Calculations on PtCu (space group Pmmn) with PET-OMAD-S (machine-learned potential) yield an atomic volume of 13.4 Å3/atom.
Calculations on cuprite cuprous oxide with PBEsol yield an atomic volume of 12.6 Å3/atom. As measured, Cu2O (Pn-3m) has a volume of 12.96 Å³/atom (diffraction).